DFT results

Ba3Dy2P4S16 [Pbcn] by AM05 -> lattice constant a 19.134 Å, b-axis lattice constant 10.302 Å, lattice parameter c 12.610 Å [experiment: a = 19.112, b = 10.265, c = 12.602 Å (293 K, diffraction, on the paper's own axes)]
Cd6Yb [I23] by r2SCAN+D3 -> lattice constant a 15.462 Å [experiment: a = 15.638 Å (diffraction)]
lithium trihydrogen selenite [Pc] by vdW-DF2 -> lattice constant a 5.612 Å, b-axis lattice constant 8.083 Å, lattice parameter c 7.385 Å, β 122.62 °
α-molybdic anhydride by optB86b-vdW -> lattice constant a 14.132 Å, b-axis lattice constant 3.699 Å, lattice parameter c 3.909 Å [experiment: a = 3.958, b = 13.864, c = 3.698 Å (orthorhombic layered alpha, powder XRD, on the paper's own axes)]
rocksalt caesium hydride [Fm-3m] by r2SCAN+rVV10 -> lattice constant a 6.285 Å [experiment: a = 6.38 Å (NaCl type (B1))]
Ga4SnSe7 [Pc] by r²SCAN -> lattice constant a 7.641 Å, b-axis lattice constant 6.740 Å, lattice parameter c 13.151 Å [experiment: a = 7.577, b = 6.666, c = 13.023 Å (293 K, X-ray diffraction, on the paper's own axes)]
TbVO4 [I41/amd] by r2SCAN0 -> lattice constant a 7.118 Å, lattice parameter c 6.262 Å [experiment: a = 7.15, c = 6.31 Å (diffraction)]
MoSi2-type Al2Os by HSEsol -> lattice constant a 3.135 Å, lattice parameter c 8.263 Å [experiment: a = 3.162, c = 8.302 Å (MoSi2 type)]
B3Ba6S12Sb [P21/c] by PBE+D3 -> lattice constant a 12.838 Å, b-axis lattice constant 20.983 Å, lattice parameter c 8.314 Å, β 101.52 °
caesium tetrachlorocuprate [Pnma] by HSE -> lattice constant a 9.975 Å, b-axis lattice constant 7.756 Å, lattice parameter c 12.550 Å [experiment: a = 9.719, b = 7.658, c = 12.358 Å (diffraction, on the paper's own axes)]
chromous fluoride [P21/c] by LAK -> lattice constant a 3.590 Å, b-axis lattice constant 4.704 Å, lattice parameter c 5.553 Å, β 122.41 ° [experiment: a = 3.505 Å (diffraction cell quoted from ICSD 31827, on the paper's own axes)]
iridium triantimonide [Im-3] by rev-vdW-DF2 -> lattice constant a 9.359 Å [experiment: a = 9.25 Å (skutterudite)]
Mo2S3 [P21/m] by r²SCAN -> lattice constant a 6.135 Å, b-axis lattice constant 3.211 Å, lattice parameter c 8.694 Å, β 102.59 °
titanium(II) bromide [P-3m1] by r2SCAN+U+rVV10 -> lattice constant a 3.894 Å, lattice parameter c 6.214 Å [experiment: a = 3.629, c = 6.492 Å (CdI2 type)]
Co3V [P63/mmc] by r2SCAN+D4 -> lattice constant a 4.964 Å, lattice parameter c 12.104 Å [experiment: a = 5.032, c = 12.27 Å (diffraction)]
Ba4Cu3Ge20 [Pm-3n] by revPBE -> lattice constant a 10.891 Å [experiment: a = 10.676 Å (diffraction)]